Relaxed structures from a DFT study of Pd on Si's site in Si2CN4 (Aea2)

They can include metastable forms and reference structures, such as a clean host or a free molecule. Learned potentials proposed many of the starting structures, and made any amorphous part.

A periodic cell (C12N48PdSi23, charge -4), relaxed in HSE06 with forces of up to 0.13 eV/Å left:
84
Lattice="10.9346 0 0 5.4673 -6.963 -7.2743 5.4673 6.963 -7.2743" pbc="T T T"
C 16.366 0.063 -14.341
C 10.636 -0.116 -14.133
N 13.544 -1.134 -11.985
N 19.487 -1.144 -11.908
C 19.177 0.015 -11.91
C 13.519 0.06 -11.828
N 18.825 1.163 -11.833
N 13.486 1.241 -11.604
N 15.651 -2.877 -11.512
N 16.799 -4.292 -9.907
Si 15.859 -2.905 -9.774
Si 7.637 -4.244 -9.685
Si 13.178 -4.112 -9.697
Si 10.431 -2.827 -9.715
Si 16.936 2.737 -9.713
Si 11.481 2.862 -9.681
Si 8.722 4.095 -9.658
Si 14.248 4.153 -9.64
N 10.785 -1.169 -9.518
C 16.505 -0.121 -9.467
C 10.964 0.019 -9.496
N 16.579 1.088 -9.496
N 16.439 -1.319 -9.39
N 11.137 1.21 -9.428
N 8.949 -3.228 -8.972
N 14.354 -3.123 -8.958
N 7.517 3.074 -8.953
N 11.67 -3.751 -8.943
N 12.971 3.251 -8.895
N 15.739 3.686 -8.927
N 10.24 3.759 -8.892
Pd 6.303 -4.252 -7.843
Si 11.512 -4.075 -7.255
Si 8.744 -2.903 -7.287
Si 14.235 -2.713 -7.26
N 13.477 -1.143 -7.277
Si 7.686 2.757 -7.274
Si 15.955 4.136 -7.264
Si 13.105 2.89 -7.196
Si 10.402 4.16 -7.216
N 8.389 -1.222 -7.12
C 8.268 -0.036 -7.08
C 13.484 0.05 -7.145
N 10.684 5.844 -7.081
N 11.107 -5.714 -7.015
N 8.164 1.167 -6.994
N 13.474 1.249 -6.99
N 5.571 5.656 -6.988
N 15.792 -5.95 -6.704
N 8.836 3.82 -6.566
N 13.029 -3.758 -6.516
N 10.333 -3.072 -6.526
N 15.663 -2.736 -6.463
N 6.164 3.036 -6.531
N 14.41 3.808 -6.548
N 7.726 -3.857 -6.417
N 11.637 3.298 -6.414
Si 13.152 -4.145 -4.852
N 10.991 1.239 -4.864
Si 14.294 4.159 -4.878
Si 8.658 4.252 -4.913
Si 7.674 -4.101 -4.809
Si 4.912 -2.757 -4.842
Si 10.417 -2.762 -4.829
Si 6.048 2.775 -4.843
C 10.893 0.059 -4.692
Si 11.458 2.904 -4.583
N 10.788 -1.14 -4.512
N 5.731 1.155 -4.527
C 5.467 -0.012 -4.39
N 5.217 -1.169 -4.191
N 11.626 -3.773 -4.097
N 6.16 -3.711 -4.065
N 7.554 3.185 -4.109
N 13.116 3.222 -4.141
N 4.866 3.781 -4.118
N 3.434 -3.254 -4.038
N 8.917 -3.134 -4.038
N 2.86 1.106 -2.511
C 2.829 -0.075 -2.32
N 8.022 1.194 -2.207
N 2.809 -1.271 -2.106
C 8.278 0.022 -2.142
N 8.507 -1.158 -2.049

A periodic cell (C12N48PdSi23, charge -2), relaxed in HSE06:
84
Lattice="10.9346 0 0 5.4673 -6.963 -7.2743 5.4673 6.963 -7.2743" pbc="T T T"
C 16.36 0.036 -14.357
C 10.875 -0.169 -13.711
N 10.848 0.921 -13.205
N 13.774 -1.162 -11.98
N 19.394 -1.173 -11.912
C 19.11 -0.003 -11.911
N 18.79 1.153 -11.856
C 13.658 0.028 -11.82
N 13.547 1.207 -11.607
Si 7.685 -4.124 -9.734
Si 13.173 -4.113 -9.717
Si 10.429 -2.811 -9.727
Si 15.889 -2.79 -9.703
Si 11.494 2.851 -9.738
Si 16.95 2.853 -9.719
Si 8.748 4.132 -9.706
Si 14.225 4.161 -9.714
N 10.764 -1.162 -9.532
N 16.141 -1.121 -9.511
C 10.946 0.027 -9.524
C 16.366 0.053 -9.5
N 11.12 1.216 -9.457
N 16.579 1.237 -9.444
N 17.132 -3.729 -9.088
N 11.659 -3.754 -8.971
N 8.942 -3.212 -8.975
N 14.368 -3.152 -8.974
N 7.527 3.176 -8.95
N 12.999 3.206 -8.958
N 10.266 3.79 -8.957
N 15.74 3.813 -8.957
Pd 5.863 -4.715 -7.406
Si 11.487 -4.105 -7.291
Si 8.728 -2.918 -7.279
Si 14.199 -2.765 -7.282
Si 7.697 2.759 -7.291
Si 13.152 2.838 -7.286
Si 15.926 4.13 -7.273
Si 10.404 4.162 -7.291
N 13.511 -1.181 -7.227
N 11.056 -5.737 -7.082
N 8.296 -1.267 -7.064
C 8.204 -0.071 -7.092
C 13.515 0.013 -7.135
N 8.121 1.136 -7.077
N 13.498 1.215 -7.001
N 5.465 5.69 -6.97
N 10.727 5.807 -7.041
N 10.313 -3.092 -6.556
N 14.39 3.785 -6.553
N 7.718 -4.008 -6.531
N 13.001 -3.806 -6.543
N 15.647 -2.91 -6.517
N 6.171 3.072 -6.547
N 11.645 3.236 -6.535
N 8.897 3.761 -6.546
Si 7.692 -4.166 -4.875
Si 13.145 -4.147 -4.866
Si 4.927 -2.801 -4.888
Si 10.412 -2.77 -4.87
Si 6.034 2.784 -4.858
Si 11.483 2.884 -4.853
Si 8.737 4.181 -4.883
Si 14.248 4.151 -4.886
N 10.754 -1.129 -4.593
C 10.924 0.061 -4.635
N 11.083 1.253 -4.627
C 5.459 -0.008 -4.491
N 5.718 1.171 -4.521
N 5.2 -1.172 -4.389
N 13.026 3.2 -4.153
N 6.196 -3.711 -4.114
N 11.642 -3.718 -4.112
N 3.444 -3.256 -4.075
N 8.914 -3.151 -4.11
N 7.542 3.195 -4.122
N 4.818 3.771 -4.129
N 10.256 3.863 -4.137
C 2.738 -0.009 -2.257
N 2.573 1.179 -2.285
N 2.896 -1.203 -2.192
N 8.371 -1.172 -2.166
C 8.225 0.021 -2.203
N 8.077 1.214 -2.191

A periodic cell (C12N48PdSi23, atomic moments summing to 1.6 μB), relaxed in HSE06:
84
Lattice="10.9346 0 0 5.4673 -6.963 -7.2743 5.4673 6.963 -7.2743" pbc="T T T"
C 16.365 0.026 -14.333
C 10.853 -0.15 -13.886
N 13.723 -1.207 -11.954
N 19.336 -1.189 -11.905
C 19.115 -0.004 -11.896
C 13.655 -0.011 -11.835
N 18.879 1.172 -11.837
N 13.572 1.177 -11.665
Si 13.16 -4.154 -9.72
Si 7.68 -4.124 -9.724
Si 10.438 -2.814 -9.728
Si 15.825 -2.698 -9.738
Si 11.491 2.829 -9.718
Si 16.979 2.887 -9.725
Si 14.222 4.149 -9.7
Si 8.775 4.183 -9.725
N 10.755 -1.174 -9.482
N 16.04 -1.057 -9.491
C 10.927 0.017 -9.487
C 16.366 0.099 -9.492
N 11.088 1.208 -9.439
N 16.676 1.254 -9.445
N 11.655 -3.771 -8.97
N 17.139 -3.558 -9.031
N 8.942 -3.237 -8.976
N 14.365 -3.18 -8.976
N 13.005 3.173 -8.957
N 7.541 3.259 -8.956
N 10.282 3.821 -8.969
N 15.742 3.803 -8.952
Pd 5.922 -4.513 -7.395
Si 11.481 -4.129 -7.292
Si 8.759 -2.864 -7.293
Si 14.193 -2.816 -7.296
Si 7.713 2.782 -7.309
Si 13.149 2.813 -7.283
Si 15.911 4.063 -7.271
Si 10.419 4.163 -7.289
N 11.04 -5.744 -7.06
N 8.279 -1.25 -7.094
N 13.713 -1.206 -7.076
C 8.202 -0.05 -7.135
C 13.614 -0.01 -7.065
N 8.121 1.152 -7.137
N 13.498 1.187 -7.005
N 5.452 5.664 -6.962
N 10.743 5.797 -7.011
N 7.735 -3.966 -6.512
N 13.002 -3.822 -6.547
N 10.306 -3.107 -6.55
N 15.69 -3.096 -6.546
N 6.186 3.075 -6.545
N 11.647 3.215 -6.534
N 8.91 3.759 -6.547
N 14.387 3.761 -6.54
N 5.303 -5.955 -6.238
Si 13.159 -4.143 -4.864
Si 4.975 -2.844 -4.88
Si 10.424 -2.767 -4.867
Si 6.024 2.774 -4.856
Si 11.471 2.864 -4.859
Si 8.725 4.15 -4.886
Si 14.236 4.144 -4.872
Si 7.731 -4.182 -4.831
N 5.313 -1.21 -4.576
N 10.757 -1.129 -4.602
C 5.475 -0.023 -4.587
C 10.903 0.062 -4.622
N 11.039 1.257 -4.584
N 5.625 1.172 -4.533
N 6.205 -3.777 -4.114
N 11.66 -3.71 -4.117
N 3.461 -3.202 -4.107
N 8.93 -3.163 -4.096
N 7.544 3.144 -4.125
N 13.019 3.162 -4.13
N 4.819 3.785 -4.131
N 10.26 3.869 -4.135
N 2.962 -1.112 -2.25
C 2.615 0.031 -2.165
C 8.22 -0.002 -2.178
N 8.075 1.192 -2.154
N 8.367 -1.193 -2.143
N 2.237 1.183 -2.031

A periodic cell (C12N48PdSi23, charge +2), relaxed in DD-RSH-CAM with forces of up to 0.18 eV/Å left:
84
Lattice="10.9346 0 0 5.4673 -6.963 -7.2743 5.4673 6.963 -7.2743" pbc="T T T"
C 16.39 0.01 -14.341
C 10.82 -0.121 -14.037
N 13.829 -1.208 -11.891
N 19.322 -1.172 -11.94
C 13.675 -0.024 -11.868
C 19.123 0.011 -11.936
N 18.931 1.19 -11.899
N 13.518 1.163 -11.799
Si 13.135 -4.173 -9.711
Si 7.732 -4.148 -9.723
Si 10.447 -2.785 -9.726
Si 15.815 -2.74 -9.741
Si 11.465 2.834 -9.686
Si 16.966 2.852 -9.712
Si 14.205 4.145 -9.684
Si 8.746 4.172 -9.702
N 10.734 -1.156 -9.469
N 16.149 -1.139 -9.471
C 10.921 0.027 -9.483
C 16.423 0.033 -9.509
N 16.678 1.192 -9.5
N 11.103 1.208 -9.45
N 17.178 -3.551 -8.96
N 8.94 -3.212 -8.968
N 11.654 -3.738 -8.942
N 14.4 -3.26 -8.939
N 7.515 3.245 -8.941
N 12.97 3.212 -8.936
N 15.708 3.729 -8.937
N 10.243 3.805 -8.945
Pd 5.963 -4.375 -7.305
Si 11.471 -4.152 -7.282
Si 8.77 -2.788 -7.318
Si 14.168 -2.802 -7.301
Si 7.688 2.809 -7.287
Si 13.112 2.813 -7.276
Si 15.858 4.013 -7.271
Si 10.403 4.162 -7.268
N 11.123 -5.773 -7.063
N 8.306 -1.213 -7.073
N 13.854 -1.183 -7.096
C 8.175 -0.018 -7.112
C 13.651 0 -7.095
N 8.029 1.164 -7.111
N 13.445 1.173 -7.062
N 5.289 5.697 -7.034
N 10.716 5.797 -7.027
N 7.671 -3.896 -6.516
N 12.974 -3.751 -6.52
N 10.228 -3.204 -6.515
N 15.709 -3.09 -6.512
N 6.179 3.148 -6.515
N 11.627 3.212 -6.514
N 8.902 3.746 -6.519
N 14.361 3.724 -6.512
N 5.36 -5.909 -6.392
Si 11.464 2.821 -4.857
Si 8.726 4.126 -4.861
Si 14.208 4.156 -4.857
Si 7.705 -4.183 -4.775
Si 13.145 -4.13 -4.849
Si 4.971 -2.8 -4.8
Si 10.406 -2.801 -4.844
Si 6.002 2.805 -4.839
N 10.731 -1.164 -4.667
C 10.93 0.015 -4.656
N 5.306 -1.179 -4.585
C 5.464 0.007 -4.604
N 5.613 1.191 -4.573
N 11.13 1.194 -4.596
N 6.185 -3.771 -4.093
N 11.647 -3.729 -4.094
N 3.445 -3.181 -4.096
N 8.914 -3.192 -4.077
N 7.511 3.175 -4.097
N 12.982 3.195 -4.09
N 4.784 3.786 -4.11
N 10.241 3.775 -4.099
N 2.903 -1.123 -2.225
C 2.608 0.023 -2.15
C 8.222 -0.009 -2.192
N 7.996 1.166 -2.181
N 8.464 -1.179 -2.148
N 2.279 1.19 -2.018

A periodic cell (C12N48PdSi23, charge +1, atomic moments summing to 0.7 μB), relaxed in DD-RSH-CAM with forces of up to 0.18 eV/Å left:
84
Lattice="10.9346 0 0 5.4673 -6.963 -7.2743 5.4673 6.963 -7.2743" pbc="T T T"
C 16.385 0.014 -14.354
C 10.831 -0.11 -13.865
N 10.854 1.023 -13.41
N 13.806 -1.207 -11.917
N 19.311 -1.181 -11.928
C 13.675 -0.018 -11.872
C 19.105 0.002 -11.929
N 18.882 1.176 -11.887
N 13.549 1.168 -11.777
Si 7.725 -4.144 -9.753
Si 15.802 -2.684 -9.766
Si 13.144 -4.169 -9.718
Si 10.442 -2.792 -9.731
Si 11.467 2.835 -9.691
Si 16.961 2.889 -9.715
Si 14.206 4.143 -9.695
Si 8.745 4.183 -9.717
N 10.721 -1.154 -9.492
N 16.102 -1.083 -9.492
C 10.909 0.029 -9.496
C 16.39 0.085 -9.508
N 16.67 1.239 -9.476
N 11.09 1.21 -9.447
N 11.657 -3.738 -8.954
N 17.176 -3.51 -9.006
N 8.934 -3.232 -8.979
N 14.4 -3.237 -8.96
N 10.247 3.821 -8.958
N 12.98 3.192 -8.944
N 7.518 3.267 -8.945
N 15.715 3.777 -8.942
Pd 5.952 -4.514 -7.321
Si 11.473 -4.139 -7.29
Si 8.738 -2.832 -7.315
Si 14.208 -2.834 -7.295
Si 7.688 2.801 -7.3
Si 13.137 2.803 -7.282
Si 15.88 4.089 -7.267
Si 10.411 4.161 -7.281
N 11.107 -5.768 -7.094
N 8.308 -1.226 -7.111
N 13.873 -1.201 -7.086
C 8.181 -0.032 -7.145
C 13.668 -0.02 -7.091
N 8.044 1.154 -7.143
N 13.455 1.156 -7.061
N 5.299 5.724 -6.977
N 10.719 5.798 -7.025
N 7.625 -3.903 -6.52
N 12.979 -3.769 -6.53
N 10.229 -3.195 -6.534
N 15.715 -3.17 -6.513
N 6.183 3.147 -6.531
N 11.639 3.212 -6.526
N 8.91 3.741 -6.537
N 14.374 3.731 -6.524
Si 13.144 -4.137 -4.855
Si 10.395 -2.801 -4.863
Si 6.007 2.792 -4.858
Si 11.465 2.828 -4.866
Si 8.718 4.133 -4.883
Si 14.218 4.152 -4.873
Si 7.69 -4.188 -4.805
Si 4.971 -2.837 -4.838
N 10.715 -1.155 -4.678
C 10.904 0.024 -4.667
N 5.288 -1.197 -4.623
C 5.465 -0.015 -4.637
N 5.632 1.17 -4.6
N 11.088 1.208 -4.604
N 6.193 -3.761 -4.081
N 11.644 -3.714 -4.107
N 3.448 -3.193 -4.098
N 8.909 -3.201 -4.089
N 7.517 3.172 -4.108
N 13.006 3.155 -4.132
N 4.788 3.77 -4.115
N 10.245 3.81 -4.124
N 8.386 -1.19 -2.193
N 2.909 -1.095 -2.248
C 2.566 0.035 -2.153
C 8.193 -0.013 -2.21
N 8.008 1.17 -2.177
N 2.182 1.192 -2.002

A periodic cell (C12N48PdSi23, charge -2, atomic moments summing to 1.8 μB), relaxed in DD-RSH-CAM:
84
Lattice="10.9346 0 0 5.4673 -6.963 -7.2743 5.4673 6.963 -7.2743" pbc="T T T"
C 16.376 0.037 -14.379
C 10.817 -0.248 -13.734
N 10.766 0.801 -13.18
N 13.811 -1.139 -11.958
N 19.386 -1.174 -11.946
C 13.664 0.049 -11.853
C 19.117 -0.006 -11.944
N 18.803 1.147 -11.892
N 13.531 1.227 -11.697
Si 7.678 -4.124 -9.747
Si 13.17 -4.109 -9.707
Si 10.42 -2.807 -9.718
Si 15.9 -2.826 -9.717
Si 16.94 2.821 -9.714
Si 11.479 2.854 -9.716
Si 8.726 4.134 -9.691
Si 14.229 4.161 -9.687
N 10.739 -1.153 -9.541
N 16.165 -1.157 -9.505
C 10.944 0.028 -9.536
C 16.392 0.012 -9.52
N 11.144 1.207 -9.476
N 16.612 1.19 -9.492
N 17.121 -3.773 -9.146
N 11.663 -3.73 -8.955
N 8.936 -3.216 -8.963
N 14.385 -3.18 -8.952
N 7.503 3.187 -8.938
N 12.974 3.238 -8.941
N 15.715 3.733 -8.938
N 10.237 3.771 -8.937
Pd 5.849 -4.617 -7.264
Si 11.487 -4.102 -7.282
Si 8.741 -2.874 -7.276
Si 14.208 -2.777 -7.272
Si 7.69 2.783 -7.282
Si 13.133 2.844 -7.28
Si 15.917 4.089 -7.271
Si 10.393 4.168 -7.281
N 13.621 -1.173 -7.191
N 11.098 -5.746 -7.101
N 8.401 -1.204 -7.113
C 8.256 -0.023 -7.115
C 13.541 0.015 -7.14
N 8.127 1.172 -7.077
N 13.438 1.207 -7.052
N 5.437 5.646 -7.057
N 10.717 5.817 -7.074
N 7.668 -3.838 -6.471
N 12.99 -3.776 -6.527
N 10.3 -3.127 -6.532
N 15.638 -2.983 -6.472
N 6.174 3.068 -6.526
N 11.637 3.253 -6.526
N 14.392 3.741 -6.541
N 8.886 3.782 -6.535
Si 13.143 -4.149 -4.858
Si 10.42 -2.777 -4.855
Si 14.246 4.145 -4.889
Si 8.73 4.197 -4.873
Si 7.695 -4.111 -4.844
Si 4.918 -2.795 -4.849
Si 6.032 2.792 -4.844
Si 11.48 2.881 -4.849
C 10.938 0.054 -4.661
N 11.112 1.237 -4.656
N 10.758 -1.13 -4.626
C 5.455 0.004 -4.511
N 5.738 1.171 -4.528
N 5.174 -1.151 -4.429
N 13.028 3.2 -4.163
N 6.192 -3.689 -4.081
N 11.647 -3.722 -4.096
N 3.435 -3.254 -4.057
N 8.932 -3.151 -4.073
N 7.528 3.226 -4.103
N 4.806 3.761 -4.114
N 10.238 3.842 -4.143
C 2.745 -0.006 -2.26
N 2.591 1.178 -2.282
N 2.9 -1.196 -2.201
N 8.43 -1.156 -2.167
C 8.235 0.024 -2.211
N 8.035 1.204 -2.214

A periodic cell (C12N48PdSi23, charge -3, atomic moments summing to 0.9 μB), relaxed in DD-RSH-CAM with forces of up to 0.10 eV/Å left:
84
Lattice="10.9346 0 0 5.4673 -6.963 -7.2743 5.4673 6.963 -7.2743" pbc="T T T"
C 16.383 0.043 -14.389
C 10.839 -0.285 -13.681
N 10.777 0.705 -13.034
N 19.349 -1.179 -11.952
C 19.11 -0.004 -11.956
N 13.837 -1.125 -11.942
C 13.66 0.064 -11.852
N 18.809 1.152 -11.907
N 13.507 1.238 -11.705
Si 7.685 -4.171 -9.75
Si 13.176 -4.098 -9.701
Si 15.923 -2.886 -9.689
Si 10.409 -2.801 -9.719
Si 16.937 2.791 -9.716
Si 11.474 2.868 -9.731
Si 8.716 4.114 -9.678
Si 14.232 4.161 -9.694
N 10.711 -1.14 -9.555
C 10.935 0.037 -9.55
N 16.258 -1.211 -9.495
C 16.425 -0.033 -9.521
N 11.153 1.214 -9.485
N 16.592 1.159 -9.511
N 17.108 -3.901 -9.182
N 11.664 -3.715 -8.959
N 8.933 -3.233 -8.966
N 14.386 -3.173 -8.949
N 7.5 3.148 -8.931
N 12.964 3.26 -8.941
N 15.714 3.712 -8.943
N 10.231 3.762 -8.924
Pd 5.869 -4.902 -7.352
Si 11.503 -4.091 -7.285
Si 8.737 -2.895 -7.273
Si 14.202 -2.715 -7.272
N 13.446 -1.152 -7.346
Si 7.687 2.774 -7.266
Si 13.124 2.857 -7.28
Si 15.919 4.094 -7.276
Si 10.385 4.172 -7.274
C 13.451 0.032 -7.217
N 11.125 -5.744 -7.111
N 8.437 -1.202 -7.136
C 8.274 -0.025 -7.109
N 13.433 1.226 -7.058
N 5.444 5.649 -7.093
N 10.709 5.825 -7.084
N 8.135 1.17 -7.042
N 7.664 -3.834 -6.484
N 13.002 -3.763 -6.528
N 10.316 -3.123 -6.539
N 6.17 3.067 -6.52
N 11.63 3.265 -6.518
N 8.879 3.79 -6.528
N 14.39 3.75 -6.545
N 15.596 -2.719 -6.448
Si 7.664 -4.095 -4.876
Si 13.15 -4.141 -4.864
Si 10.412 -2.791 -4.857
Si 14.238 4.145 -4.892
Si 8.735 4.207 -4.862
Si 4.897 -2.735 -4.845
Si 6.031 2.802 -4.838
Si 11.484 2.875 -4.839
C 10.943 0.04 -4.668
N 11.116 1.222 -4.687
N 10.763 -1.144 -4.615
N 5.743 1.183 -4.521
C 5.455 0.022 -4.414
N 5.178 -1.126 -4.242
N 13.036 3.189 -4.169
N 6.177 -3.662 -4.088
N 11.642 -3.74 -4.099
N 8.924 -3.154 -4.074
N 7.527 3.239 -4.097
N 4.803 3.775 -4.118
N 10.237 3.828 -4.134
N 3.428 -3.261 -4.039
N 2.718 1.149 -2.392
C 2.778 -0.036 -2.284
N 8.462 -1.148 -2.168
C 8.245 0.028 -2.216
N 8.018 1.204 -2.227
N 2.85 -1.23 -2.15

A periodic cell (C12N48PdSi23, charge -4), relaxed in DD-RSH-CAM with forces of up to 0.10 eV/Å left:
84
Lattice="10.9346 0 0 5.4673 -6.963 -7.2743 5.4673 6.963 -7.2743" pbc="T T T"
C 16.379 0.041 -14.354
C 21.536 -0.164 -14.137
N 13.586 -1.121 -12
N 19.476 -1.142 -11.939
C 19.177 0.014 -11.936
C 13.515 0.069 -11.873
N 18.834 1.159 -11.856
N 13.442 1.246 -11.681
N 16.829 -4.21 -9.885
Si 15.829 -2.881 -9.79
Si 7.649 -4.221 -9.674
Si 13.175 -4.12 -9.693
Si 10.44 -2.818 -9.71
Si 16.939 2.752 -9.707
Si 11.481 2.868 -9.674
Si 8.727 4.098 -9.645
Si 14.244 4.145 -9.632
N 10.788 -1.158 -9.533
C 16.481 -0.099 -9.477
C 10.976 0.023 -9.518
N 16.608 1.097 -9.507
N 11.159 1.206 -9.46
N 16.363 -1.287 -9.403
N 8.966 -3.222 -8.958
N 11.675 -3.744 -8.935
N 14.355 -3.149 -8.944
N 7.503 3.109 -8.935
N 12.962 3.26 -8.879
N 10.234 3.741 -8.872
N 15.727 3.668 -8.914
Pd 6.348 -4.253 -7.831
Si 11.517 -4.096 -7.253
Si 8.777 -2.881 -7.275
Si 14.224 -2.726 -7.25
N 13.504 -1.145 -7.287
Si 7.683 2.765 -7.268
Si 15.94 4.1 -7.252
C 13.477 0.041 -7.161
Si 13.093 2.878 -7.187
Si 10.402 4.146 -7.2
N 11.135 -5.744 -7.052
N 8.482 -1.19 -7.143
C 8.305 -0.018 -7.104
N 10.685 5.83 -7.073
N 8.148 1.173 -7.025
N 13.43 1.233 -7.017
N 5.539 5.613 -6.979
N 15.757 -6.006 -6.717
N 8.838 3.809 -6.553
N 13.016 -3.756 -6.503
N 10.343 -3.112 -6.51
N 6.171 3.035 -6.516
N 14.408 3.766 -6.529
N 7.722 -3.76 -6.394
N 15.626 -2.764 -6.435
N 11.634 3.287 -6.396
Si 14.294 4.157 -4.873
Si 8.646 4.251 -4.912
Si 7.671 -4.072 -4.809
Si 13.162 -4.146 -4.843
Si 4.902 -2.757 -4.829
Si 10.423 -2.775 -4.822
N 11.036 1.23 -4.79
Si 6.041 2.778 -4.832
C 10.905 0.054 -4.673
Si 11.468 2.909 -4.552
N 10.765 -1.143 -4.549
N 5.736 1.16 -4.524
C 5.459 -0.001 -4.409
N 5.198 -1.151 -4.231
N 10.158 4.055 -4.235
N 11.643 -3.761 -4.083
N 7.536 3.204 -4.096
N 13.125 3.23 -4.129
N 4.858 3.778 -4.107
N 6.17 -3.679 -4.045
N 3.438 -3.265 -4.015
N 8.935 -3.16 -4.018
N 2.823 1.111 -2.494
C 2.832 -0.065 -2.318
C 8.272 0.016 -2.167
N 8.008 1.181 -2.228
N 2.854 -1.258 -2.121
N 8.51 -1.157 -2.085

A periodic cell (C12N48PdSi23, charge -2), relaxed in DD-RSH-CAM:
84
Lattice="10.9346 0 0 5.4673 -6.963 -7.2743 5.4673 6.963 -7.2743" pbc="T T T"
C 16.369 0.032 -14.376
C 10.887 -0.214 -13.755
N 10.914 0.876 -13.275
N 13.825 -1.155 -11.954
N 19.389 -1.167 -11.948
C 19.127 0.003 -11.946
N 18.832 1.16 -11.897
C 13.671 0.033 -11.846
N 13.53 1.208 -11.683
Si 7.69 -4.115 -9.731
Si 13.171 -4.113 -9.701
Si 10.427 -2.803 -9.716
Si 15.888 -2.804 -9.693
Si 16.947 2.836 -9.708
Si 11.478 2.857 -9.729
Si 8.733 4.14 -9.687
Si 14.221 4.156 -9.701
N 10.746 -1.151 -9.542
N 16.134 -1.132 -9.523
C 10.944 0.031 -9.537
C 16.382 0.032 -9.519
N 11.136 1.211 -9.48
N 16.625 1.205 -9.478
N 17.147 -3.713 -9.083
N 11.664 -3.733 -8.955
N 8.948 -3.218 -8.96
N 14.382 -3.185 -8.946
N 7.507 3.2 -8.926
N 12.971 3.24 -8.944
N 10.241 3.772 -8.934
N 15.715 3.752 -8.939
Pd 5.906 -4.702 -7.417
Si 11.486 -4.107 -7.283
Si 8.741 -2.895 -7.271
Si 14.192 -2.76 -7.266
N 13.537 -1.17 -7.255
Si 7.689 2.772 -7.273
Si 13.127 2.841 -7.282
Si 15.908 4.082 -7.263
Si 10.393 4.164 -7.277
C 13.498 0.017 -7.17
N 11.095 -5.751 -7.103
N 8.378 -1.228 -7.09
C 8.236 -0.044 -7.107
N 8.108 1.152 -7.086
N 13.437 1.212 -7.052
N 10.709 5.813 -7.064
N 5.415 5.644 -6.999
N 7.684 -3.917 -6.509
N 12.982 -3.776 -6.524
N 10.305 -3.127 -6.533
N 15.61 -2.916 -6.476
N 6.17 3.068 -6.521
N 11.635 3.253 -6.517
N 14.384 3.739 -6.532
N 8.893 3.763 -6.523
Si 7.678 -4.141 -4.869
Si 13.146 -4.137 -4.857
Si 4.91 -2.788 -4.865
Si 10.411 -2.785 -4.856
Si 8.735 4.18 -4.861
Si 14.241 4.15 -4.88
Si 6.028 2.79 -4.837
Si 11.481 2.874 -4.844
C 10.937 0.046 -4.654
N 10.744 -1.134 -4.618
N 11.125 1.229 -4.645
C 5.461 0.003 -4.488
N 5.724 1.176 -4.514
N 5.203 -1.154 -4.393
N 6.186 -3.697 -4.097
N 11.645 -3.721 -4.093
N 8.917 -3.166 -4.088
N 7.527 3.215 -4.097
N 13.015 3.217 -4.139
N 4.804 3.768 -4.112
N 10.243 3.822 -4.116
N 3.433 -3.248 -4.049
C 2.737 0 -2.255
N 2.559 1.182 -2.282
N 2.909 -1.185 -2.19
N 8.426 -1.16 -2.181
C 8.235 0.02 -2.217
N 8.046 1.202 -2.209

A periodic cell (C12N48PdSi23, atomic moments summing to 1.5 μB), relaxed in DD-RSH-CAM with forces of up to 0.15 eV/Å left:
84
Lattice="10.9346 0 0 5.4673 -6.963 -7.2743 5.4673 6.963 -7.2743" pbc="T T T"
C 16.376 0.026 -14.36
C 10.835 -0.148 -13.829
N 10.833 0.977 -13.394
N 13.813 -1.194 -11.917
N 19.342 -1.183 -11.93
C 19.116 -0.004 -11.927
N 18.865 1.163 -11.875
C 13.676 -0.003 -11.848
N 13.548 1.178 -11.721
Si 7.727 -4.135 -9.738
Si 13.147 -4.148 -9.715
Si 10.435 -2.795 -9.724
Si 15.806 -2.691 -9.75
Si 11.486 2.844 -9.709
Si 16.967 2.886 -9.711
Si 8.76 4.171 -9.71
Si 14.222 4.152 -9.693
N 10.732 -1.152 -9.513
N 16.128 -1.088 -9.484
C 10.927 0.031 -9.513
C 16.404 0.081 -9.502
N 11.114 1.211 -9.461
N 16.676 1.237 -9.473
N 11.656 -3.736 -8.955
N 17.156 -3.555 -9.013
N 8.938 -3.228 -8.959
N 14.382 -3.206 -8.963
N 10.26 3.809 -8.95
N 12.987 3.211 -8.941
N 7.523 3.262 -8.939
N 15.726 3.779 -8.933
Pd 5.898 -4.57 -7.371
Si 11.484 -4.124 -7.285
Si 8.763 -2.858 -7.27
Si 14.204 -2.822 -7.281
Si 7.698 2.79 -7.293
Si 13.142 2.814 -7.281
Si 15.905 4.09 -7.256
Si 10.412 4.167 -7.277
N 11.088 -5.755 -7.092
N 8.353 -1.222 -7.109
N 13.777 -1.196 -7.112
C 8.222 -0.033 -7.14
C 13.62 -0.011 -7.103
N 8.091 1.158 -7.138
N 13.451 1.174 -7.054
N 10.72 5.807 -7.04
N 5.382 5.674 -6.948
N 7.698 -3.904 -6.497
N 12.988 -3.788 -6.53
N 15.672 -3.156 -6.519
N 10.299 -3.139 -6.529
N 6.183 3.096 -6.531
N 11.647 3.231 -6.522
N 14.389 3.725 -6.525
N 8.91 3.752 -6.53
Si 13.157 -4.144 -4.856
Si 4.963 -2.85 -4.872
Si 10.422 -2.782 -4.854
Si 6.016 2.777 -4.854
Si 11.477 2.851 -4.86
Si 8.722 4.15 -4.876
Si 14.234 4.148 -4.877
Si 7.714 -4.167 -4.833
N 5.264 -1.197 -4.615
N 10.736 -1.132 -4.631
C 5.467 -0.022 -4.618
C 10.918 0.047 -4.645
N 5.658 1.162 -4.561
N 11.095 1.233 -4.604
N 6.208 -3.741 -4.091
N 11.666 -3.703 -4.097
N 3.455 -3.214 -4.084
N 8.935 -3.183 -4.081
N 7.524 3.174 -4.11
N 13.013 3.178 -4.122
N 4.798 3.761 -4.112
N 10.248 3.818 -4.117
N 8.41 -1.173 -2.18
N 2.929 -1.113 -2.249
C 2.599 0.026 -2.178
C 8.217 0.005 -2.206
N 8.031 1.189 -2.185
N 2.231 1.183 -2.055
